First-principles data

With r²SCAN+D4, we obtain for ClF [P2_1/c, No. 14] (at 4.5 GPa) a calculated band gap of 2.4 eV. Calculations on HgSSe4Zn4 [R3m, No. 160] ((10-10) biaxial strain, ε = +0.5%) with PBEsol yield a volume of 23 Å³ per atom. Calculations on BrCs6H4I [C2/m, No. 12] with PBEsol yield a shear modulus (Hill average) of 5.98 GPa, a Young's modulus (Hill average) of 14.77 GPa, a highest zone-centre vibration of the computed cell of 628.6 cm⁻¹, an energy of mixing from Cs3H2Br and Cs3H2I in the P-3m1 structure of 2.471 meV/atom, a Poisson's ratio (Hill average) of 0.234 and a longitudinal speed of sound in a polycrystal of 2.143 km/s. Calculations on S2Se2TiW [P3m1, No. 156] with r²SCAN yield a density of states within about 0.2 eV of the Fermi level of 0.264 states/eV per atom. Calculations on Cu3BS4 [I-42m] with HSE06 (remark: without LO-TO splitting) yield a top optical phonon of 652 cm⁻¹. With PET-OMAD-S (machine-learned potential), we obtain for Ni3PdIn4 [Im-3m] a transverse speed of sound in a polycrystal of 1.933 km/s and an elastic Debye temperature of 259.7 K. With PBEsol, we obtain for Ta2O5 [Cmmm] (+1.6% biaxial strain in the (010) plane) a volume of 14 Å³ per atom. Experiment gives unstrained Ta2O5 (Pmmm) a volume of 12.73 Å³/atom (diffraction). With optB88-vdW, we obtain for W2RuPt intermetallic [Pmmm, No. 47] a volume of 15 Å³ per atom. Calculations on Ta2WRh intermetallic [Fm-3m, No. 225] with HSE06 yield a calculated band gap of 0.0 eV. Calculations on CsRbZn2P2 [P-3m1] with PBEsol yield an energy of formation of -0.4 eV per atom. With LDA, we obtain for Be3CdS3Se [Pmm2, No. 25] (uniaxial strain ∥ [100]: +3%) an energy relative to the unstrained cell of 5.434 meV/atom and a uniaxial stress, positive in tension of 3.427 GPa. With PBEsol, we obtain for Ti3Mo2 [R-3m] a lowest optical phonon at the zone centre (negative if imaginary) of 152.6 cm⁻¹.